Simulation summary

compound; symmetry; system; observed; functional; remark; result
orthorhombic ZnSb; #61; +2% [100] uniaxial strain; unstrained ZnSb (Pbca): volume 24.41 Å³/atom (diffraction); PBEsol; -; mean atomic volume 24.0 Å3/atom
rhombohedral ordered GaP0.4As0.6; #160; (0001)-plane biaxial strain: -4.5%; unstrained GaP0.4As0.6 (alloy, F-43m): band gap 1.91 eV (300 K); PBE; -; computed E_g 0.54 eV
hcp Ag; -; -; -; LDA; -; softest optical mode frequency at q = 0 (negative if unstable) 75.29 cm⁻¹
monoclinic PbCd5Se5Te; #8; -; -; PBEsol; -; average of the 4 shortest interatomic distances from the Pb site 2.892 Å
2H-WSe2; -; sheared by +3% between the [1-100] and [0001] axes; WSe2 (single layer, P63/mmc): hole mass 0.54 m_e (monolayer, film, ARPES); r²SCAN; -; harmonic mean of the directional hole effective masses 0.773 m0
tetragonal PbSnCdSe3; #107; -; -; PBEsol; -; mean atomic volume 25.9 Å3/atom
cubic EuMn4P12; #204; -; -; PBE+U; -; lattice parameter a 7.966 Å
GaSb; P4/mmm; -; GaSb (F-43m): formation enthalpy -43.9 kJ/mol (298 K); r²SCAN; doubtful: it includes the strain energy of another functional's geometry; enthalpy of formation 0.26 eV/atom